How well do first-principles methods describe V2GeN (P63/mmc)?

Lattice constant c: calculated: DFT-r2SCAN 11.99 Å | lab: 12.257 Å (powder XRD)
Lattice constant a: calculated: DFT-r2SCAN 2.986 Å | lab: 2.987 Å (powder XRD)
Band gap: calculated: r2SCAN+SOC 0.00 eV; DFT-HSE06 0.00 eV; DFT-r2SCAN 0.00 eV; PBEsol+DMFT 0.00 eV; WC 0.00 eV; DFT-PBEsol 0.00 eV; MS-PBEl 0.00 eV; rev-vdW-DF2 0.00 eV | lab: 0 eV (metallic, no gap)